Calculated properties

| formula | symmetry | system | theory | remark | result | experimental value |
|---|---|---|---|---|---|---|
| orthorhombic ordered Mg0.25Cd0.75F2 | #71 | - | DFT (PBE) | - | mean electron mass 0.47 m_e | - |
| B20 PtAl | - | at 4 GPa | DFT (r2SCAN) | - | melting point 1827 K | PtAl (P213) at ambient pressure: melting point = 1554 °C, or 1827 K |
| tetragonal Na2 O3 Zn2 | #96 | - | DFT (r2SCAN) | - | hole mass (harmonic mean over directions) 1.006 m_e | - |
| La2ScLuO6 | P3m1 | - | revPBE | doubtful: it includes the strain energy of another functional's geometry | energy of formation -3.29 eV/atom | - |
| tetragonal Ba2 O6 Pb1 Zr1 | #123 | +2% uniaxial strain along [001] | DFT (PBEsol) | - | energy relative to the unstrained cell 4.205 meV/atom; uniaxial stress, positive in tension 4.340 GPa | - |
| trigonal Al2 N1 P1 | #156 | +1% biaxial strain in the (0001) plane | SevenNet-l3i5 (machine-learned potential) | - | lowest optical phonon at the zone centre (negative if imaginary) 144.3 cm⁻¹ | - |
| rhombohedral Al2 La1 O6 Y1 | #155 | +0.75% biaxial strain in the (10-10) plane | DFT (r2SCAN) | doubtful: the cells may differ in a second way, such as a distortion that only some of them made, so their differences needn't come from the stated change | calculated band gap 4.72 eV | - |
| HfZrRuN3 | P21/m | - | PET-OMat-S (machine-learned potential) | - | energy of formation -1.11 eV/atom | - |
| orthorhombic Ba1 Cu1 Eu1 Si3 | #70 | - | PBE+U | - | volume 23.8 Å³/atom | - |
| orthorhombic Nb1 O6 Pb2 Sc1 | #38 | - | LAK | - | hole mass (harmonic mean over directions) 0.695 m_e | - |
| AgCl | F-43m | +3% uniaxial strain along [110] | DFT (PBE) | doubtful | mean electronic relative permittivity 3.765; long-wavelength refractive index (mean over directions) 1.940 | unstrained AgCl (Fm-3m): electronic permittivity = 4 (table mostly at 300 K), refractive index = 2.07 (printed as n_e) |
| CdZnSe2 | P-4m2 | +3% biaxial strain in the (001) plane, other dimensions held | DFT (LDA) | - | hole mass (harmonic mean over directions) 0.109 m_e | - |
| CsCl-type SiCo | #221 | - | DFT (LDA) | doubtful: the cell is unstable against strain in DFT | elastic constant C11 227.7 GPa; elastic constant C12 237.6 GPa; elastic constant C44 77.22 GPa | - |
| cubic Mn (elemental manganese) | #229 | - | DFT (PBEsol) | - | net moment 0.71 μB/atom | - |
| hexagonal Br2 Mo1 P2 W1 | #187 | - | LDA (VWN) | - | density of states within about 0.2 eV of the Fermi level 0.892 states/eV per atom | - |
| tetragonal Ba2 Mn1 O6 V1 | #123 | - | MACE-MPA-0 (machine-learned potential) | - | bulk modulus 119 GPa | - |
| rhombohedral Ge1 O4 Zr1 | #166 | - | HSE06@PBE | - | calculated band gap 2.95 eV | - |
| orthorhombic ordered Ga0.75Al0.25P | #38 | +0.75% biaxial strain in the (001) plane | GLLB-SC | - | calculated band gap 2.43 eV | - |
| monoclinic Hf1 S4 Sn1 | #7 | - | DFT (PBE) | - | volume 21.3 Å³/atom | - |
| orthorhombic tridymite (silicon(IV) oxide) | #20 | -2.4% biaxial strain in the (001) plane | DFT (PBE) | without LO-TO splitting | top optical phonon 1223 cm-1 | unstrained SiO2 (rutile (stishovite), P42/mnm): highest zone-centre phonon = 967 cm⁻¹ (Raman scattering) |
| h-BN | P63/mmc | +0.75% uniaxial strain along [1-100] | DFT (LDA) | doubtful | hole mass (harmonic mean over directions) 1.010 m_e | - |
| cubic caesium tin iodide | #221 | - | AM05 | - | bulk modulus 16 GPa | - |
| α-Sr2VO4 | - | +1.5% biaxial strain in the (110) plane | hybrid DFT (HSE06) | doubtful: the cells may be in different spin or electronic states, so their differences needn't come from the stated change | largest spin moment on one atom 0.943 μB | - |
| InTeI | - | sheet, +3% uniaxial strain along a shortest lattice vector | SevenNet-l3i5+D3(BJ) (machine-learned potential) | - | energy relative to the unstrained cell 1.869 meV/atom; uniaxial stress, positive in tension 0.421 N/m | - |